Formula  Space group  System  measured  Method  Remark  Maximum zone-center phonon frequency (no LO-TO splitting) [cm⁻¹]
delta-WN  -  (0001) biaxial strain, ε = -2.25%  -  PET-OMAD-S (machine-learned potential)  without LO-TO splitting  453
CaGeH4  P-6m2, #187  -  -  PET-MAD-S 1.6 (machine-learned potential)  doubtful: it relaxed to a cell whose proportions differ from the given one's by over 8%; without LO-TO splitting  1325
GaSc3N4  P-43m, #215  -  -  PBE  without LO-TO splitting  611
Ta2TiVC4  Pmmm, #47  -  -  PET-OMat-S (machine-learned potential)  without LO-TO splitting  732
NiAs-type TiAs  -  (0001) biaxial strain, ε = -0.8%  -  PBE  without LO-TO splitting  266
Pb2AlNbO6  Pmm2, #25  -  -  MACE-MPA-0 (machine-learned potential)  without LO-TO splitting  651
BiPb2TaO6  Fm-3m, #225  -  -  SevenNet-l3i5 (machine-learned potential)  without LO-TO splitting  785
Ga2SeTe2  -  two-dimensional (2D) nanosheet, cell parameters taken from Sc2SeTe2  -  PET-OMat-S (machine-learned potential)  without LO-TO splitting  165
In8Te3Se3S2  P3m1  -  -  PET-OMat-S+D3(BJ) (machine-learned potential)  without LO-TO splitting  238
ScAlGa2N4  Pm  -  -  PET-OMat-S (machine-learned potential)  without LO-TO splitting  686
2H-WSe2  P63/mmc  at 2 GPa  WSe2 (P63/mmc) at ambient pressure: highest zone-centre phonon = 310 cm⁻¹ (resonant Raman scattering)  rev-vdW-DF2  without LO-TO splitting  305
SiGe7  P-43m, #215  (111) biaxial strain, ε = -1.6%  -  PBEsol  without LO-TO splitting  396
WMoS2Se2  -  two-dimensional (2D) nanosheet, in-plane strain: +2.25%, biaxial  -  PET-OMat-S (machine-learned potential)  without LO-TO splitting  389
InGaSb2  P3m1, #156  -  -  PET-OMat-S (machine-learned potential)  without LO-TO splitting  190
CuCo3  Cmmm  -  -  MACE-MPA-0 (machine-learned potential)  without LO-TO splitting  266
ZnPbSTe  R3m, #160  -  -  LDA  doubtful: it relaxed to a cell whose proportions differ from the given one's by over 8%; without LO-TO splitting  202
Sn2CGe  P-4m2, #115  at p = 3 GPa  -  LDA  without LO-TO splitting  510
zincblende CuCl  -  ε_[001] = +2%, uniaxial  unstrained CuCl (F-43m): highest zone-centre phonon = 166 cm⁻¹ (4.2 K, inelastic neutron scattering)  GFN1-xTB (tight binding)  without LO-TO splitting  221
Hf2SnSiO8  I-4m2, #119  (100) biaxial strain, ε = +4.5%  -  PBEsol  without LO-TO splitting  859
alpha-Sn  Fd-3m  -  Sn (diamond cubic (alpha-Sn), Fd-3m): highest zone-centre phonon = 198 cm⁻¹ (film, 300 K, Raman spectroscopy)  LDA  without LO-TO splitting  194
Na2HgO2  I4/mmm, #139  (001) biaxial strain, ε = +0.8%  -  PBE  without LO-TO splitting  598
MoTa2  P-3m1, #164  cell parameters taken from NbTa2  -  PET-OMat-S (machine-learned potential)  without LO-TO splitting  170
hcp Ru  P63/mmc  -1% biaxial strain in the (0001) plane  -  PBEsol  without LO-TO splitting  266
rutile GeO2  -  -  highest zone-centre phonon = 870 cm⁻¹ (rutile, single crystal, nonpolarized backscattering Raman)  PBEsol  without LO-TO splitting  817
Pt4B3  C2/c, #15  -  -  PET-OMat-S (machine-learned potential)  without LO-TO splitting  667
tetragonal BiOBr  P4/nmm, #129  -  -  rev-vdW-DF2  without LO-TO splitting  450
YPtBi  F-43m, #216  ε_[111] = +2%, uniaxial  -  PBE  without LO-TO splitting  153
Lu2RhCoC2  Pmmm, #47  -  -  MACE-MPA-0 (machine-learned potential)  without LO-TO splitting  833
Al2AsSb  P3m1  on the lattice of Ga2AsSb  -  PBEsol  without LO-TO splitting  361
Sc2ZnPb  P4/mmm, #123  +4.5% uniaxial deformation along [100], cell otherwise fixed  -  PBEsol  without LO-TO splitting  210
GeBi2STe3  R3m, #160  -  -  LDA  without LO-TO splitting  210
CdZn2Al2O6  R3m  -  -  SevenNet-0 (machine-learned potential)  without LO-TO splitting  664